First-principles data

Calculations on BaIrRhO6 (P312) (+0.5% uniaxial strain along [0001]) with DFT-PBEsol (remark: without LO-TO splitting) yield a highest Γ-point phonon frequency of 678 cm⁻¹.
With DFT-HSE06, we obtain for CrIr5 (P-62m) (remark: without LO-TO splitting) a highest Γ-point phonon frequency of 245 cm⁻¹.
With DFT-PBEsol, we obtain for ordered Mg0.75Cd0.25Se (Cmmm) (remark: without LO-TO splitting) a highest Γ-point phonon frequency of 299 cm⁻¹.
With DFT-PBEsol, we obtain for Li4GaBr5 (I4/m) (remark: without LO-TO splitting) a highest Γ-point phonon frequency of 289 cm⁻¹.
Calculations on Ag2BiGaSe4 (I-4) (using the Ag2InGaSe4 cell parameters) with PBE0 (remark: without LO-TO splitting) yield a highest Γ-point phonon frequency of 253 cm⁻¹.
With DFT (LDA), we obtain for alpha-N (Pa-3) (at 1 GPa) (remark: without LO-TO splitting) a highest Γ-point phonon frequency of 2404 cm⁻¹. Experiment gives N2 (Pa-3) at ambient pressure a highest zone-centre phonon of 2328 cm⁻¹ (Raman).
With DFT-HSE06, we obtain for Rb2MnCl4Br2 (I4/mmm) (remark: without LO-TO splitting) a highest Γ-point phonon frequency of 353 cm⁻¹.
With DFT-r2SCAN, we obtain for AlAs (aluminum arsenide) (under biaxial strain of +1% in the (111) plane) (remark: without LO-TO splitting) a highest Γ-point phonon frequency of 354 cm⁻¹. In experiments on unstrained AlAs (zinc blende, F-43m), the highest zone-centre phonon is 363 cm⁻¹ (Raman).
With DFT-r2SCAN, we obtain for ordered Sn0.3Si0.7 (I-4m2) (biaxially strained by -1.5% in the (001) plane, cell otherwise fixed) (remark: without LO-TO splitting) a highest Γ-point phonon frequency of 484 cm⁻¹.
With EAM (force field), we obtain for W2Ni (I4/mcm) (remark: without LO-TO splitting) a highest Γ-point phonon frequency of 341 cm⁻¹.
With DFT-r2SCAN, we obtain for MgSiO3 (magnesium metasilicate) (Ibam) (remark: without LO-TO splitting) a highest Γ-point phonon frequency of 1122 cm⁻¹. Experiment gives MgSiO3 (R-3) a highest zone-centre phonon of 802 cm⁻¹ (powder, 293 K, Raman spectroscopy).
Calculations on SrMg7O8 (P3m1) with r²SCAN+D3(BJ) (remark: without LO-TO splitting) yield a highest Γ-point phonon frequency of 609 cm⁻¹.
Calculations on TiAu3 (Pm-3m) with EAM (force field) (remark: without LO-TO splitting) yield a highest Γ-point phonon frequency of 189 cm⁻¹.
Calculations on spinel germanium nitride (ε = +2% along [001], all other strain components zero) with PET-OMAD-S (machine-learned potential) (remark: without LO-TO splitting) yield a highest Γ-point phonon frequency of 794 cm⁻¹. In the lab, unstrained Ge3N4 (Fd-3m) shows a highest zone-centre phonon of 854 cm⁻¹ (polycrystal, Raman).
Calculations on ordered Mo0.5W0.5Ge2 (Cmmm) (at 3 gigapascals) with DFT-PBEsol (remark: without LO-TO splitting) yield a highest Γ-point phonon frequency of 277 cm⁻¹.
With DFT-PBEsol, we obtain for AuBr3 (R-3m) (remark: without LO-TO splitting) a highest Γ-point phonon frequency of 165 cm⁻¹.
With DFT-r2SCAN, we obtain for LaYBi2 (R-3m) (-1% biaxial strain in the (10-10) plane) (remark: without LO-TO splitting) a highest Γ-point phonon frequency of 161 cm⁻¹.
Calculations on Rb2CsKAg4S4 (C2/m) (+2% biaxial strain in the (100) plane, other dimensions held) with DFT-PBEsol (remark: without LO-TO splitting) yield a highest Γ-point phonon frequency of 253 cm⁻¹.
With MACE-MPA-0 (machine-learned potential), we obtain for YGaN2 (I-42d) (remark: without LO-TO splitting) a highest Γ-point phonon frequency of 564 cm⁻¹.
With DFT-PBEsol, we obtain for LuMo5 (P4/mmm) (using the LaMo5 cell parameters) (remark: without LO-TO splitting) a highest Γ-point phonon frequency of 237 cm⁻¹.
With DFT-r2SCAN, we obtain for Sn2GeSe3 (P3m1) (under biaxial strain of +1.6% in the (11-20) plane) (remark: without LO-TO splitting) a highest Γ-point phonon frequency of 186 cm⁻¹.
With DFT-PBEsol, we obtain for ordered CsMn2Se1.5S0.5 (Amm2) (remark: not the ground state; without LO-TO splitting) a highest Γ-point phonon frequency of 378 cm⁻¹.
Calculations on Br (bromine) (Fmmm) (at 2 gigapascals) with SevenNet-0+D3(BJ) (machine-learned potential) (remark: doubtful: it relaxed to a cell whose proportions differ from the given one's by over 8%; without LO-TO splitting) yield a highest Γ-point phonon frequency of 300 cm⁻¹. As measured, Br (Cmce) at ambient pressure has a highest zone-centre phonon of 301 cm⁻¹ (Raman spectroscopy).
Calculations on D022 TaAl3 (I4/mmm) with DFT (LDA) (remark: without LO-TO splitting) yield a highest Γ-point phonon frequency of 372 cm⁻¹.
With SevenNet-l3i5 (machine-learned potential), we obtain for PdGeTe (F-43m) (remark: without LO-TO splitting) a highest Γ-point phonon frequency of 103 cm⁻¹.
Calculations on ordered HgS0.25Se0.75 (R3m) with DFT-PBEsol (remark: without LO-TO splitting) yield a highest Γ-point phonon frequency of 246 cm⁻¹.
With DFT-PBEsol, we obtain for Ga3Al2N5 (I-4m2) (at 4 GPa) (remark: without LO-TO splitting) a highest Γ-point phonon frequency of 794 cm⁻¹.
With DFT-r2SCAN, we obtain for B3 magnesium selenide (biaxially strained by +2.25% in the (111) plane, cell otherwise fixed) (remark: without LO-TO splitting) a highest Γ-point phonon frequency of 258 cm⁻¹.
With DFT-HSE06, we obtain for SrLa2Ga3 (P4/mmm) (remark: without LO-TO splitting) a highest Γ-point phonon frequency of 135 cm⁻¹.
With DFT-PBEsol, we obtain for Cu3Sn (P6_3/mmc) (biaxially strained by +2% in the (0001) plane, cell otherwise fixed) (remark: without LO-TO splitting) a highest Γ-point phonon frequency of 215 cm⁻¹.
With DFT-r2SCAN, we obtain for Rb3BrI2 (P-3m1) (remark: without LO-TO splitting) a highest Γ-point phonon frequency of 99 cm⁻¹.
With PET-OMat-S (machine-learned potential), we obtain for TiW2MoSi8 (Cmmm) (remark: without LO-TO splitting) a highest Γ-point phonon frequency of 402 cm⁻¹.